Calculated properties

orthorhombic K<sub>2</sub>NiP (space group Cmcm) by a learned potential, on a structure that the potential relaxed and DFT didn't → equilibrium volume V<sub>0</sub> from ML force field relaxation only (no DFT relaxation) 25.06 Å³ per atom, MLIP formation energy (MLIP-relaxed structure, no DFT relaxation) -0.301 eV per atom, MLIP energy above competing phases (MLIP-relaxed structure, no DFT relaxation) 61 meV per atom
hexagonal YCoSi (space group P6<sub>3</sub>/mmc) by DFT-r2SCAN → formation energy per atom -0.57 eV per atom
PdHg2 (space group P4/mmm) by r2SCAN+rVV10 → D<sub>calc</sub> 12.92 g cm⁻³, cohesive energy (E<sub>coh</sub>) 2.15 eV per atom, density of states at the Fermi level 0.469 per eV per atom
triclinic Fe<sub>3</sub>Si<sub>4</sub>O<sub>12</sub> (space group P-1) by r2SCAN+U → magnetization M 0.00 μB per atom
zircon-type scandium arsenate, no spin by r2SCAN+U → formation energy per atom -2.57 eV per atom
tetragonal AsF<sub>5</sub> (arsenic pentafluoride) (space group I4/m) by r2SCAN+rVV10 → formation energy per atom -2.22 eV per atom
Ti8Tc3Ni5 (space group Pm-3m) by DFT-r2SCAN → formation energy per atom -0.46 eV per atom
orthorhombic Ba<sub>3</sub>Sc<sub>2</sub>P<sub>4</sub> (space group Pnma) by DFT-r2SCAN → formation energy per atom -1.41 eV per atom
cubic Cr (chromium) (space group Im-3m) by DFT-r2SCAN → atomic volume 13.0 Å³ per atom; vs observed: volume = 11.99 Å³/atom (diffraction)
monoclinic Mo<sub>4</sub>MnFe<sub>3</sub>Si<sub>4</sub> (space group Pm) by DFT-r2SCAN → magnetization M 0.00 μB per atom
monoclinic NiIn<sub>2</sub>GeO<sub>6</sub> (space group Pc) by r2SCAN+U → D<sub>calc</sub> 7.06 g cm⁻³, formation energy ΔE<sub>cp</sub> relative to the most competing phases 55 meV per atom
Ca3MnGe4As2 (space group P-3m1) by DFT-r2SCAN → formation energy per atom -0.68 eV per atom